First-principles data

moschelite (HgI) in I4/mmm (at 1 GPa) was studied in r²SCAN+D3(BJ), where its directional harmonic mean hole mass ⟨1/m_h*⟩⁻¹ equals 0.472 m0.

NiAs-type NbS in P6_3/mmc, no. 194 was studied in SCAN, where its V/N equals 15.7 Å^3/atom. When it is measured, the volume is 15.42 Å³/atom (diffraction).

Within r²SCAN+D3(BJ), wurtzite AlN in P6_3mc, no. 186 ((0001) biaxial strain, ε = -0.75%) is found to have a V/N of 10.2 Å^3/atom. As measured, unstrained AlN (P63mc) has a volume of 10.43 Å³/atom (diffraction).

hexagonal AlBNAs in P-6m2, no. 187 (under 4.5 GPa) was studied in PBE+D3, where its min. optical phonon freq. at Γ (imag. as negative) equals -96.76 cm⁻¹.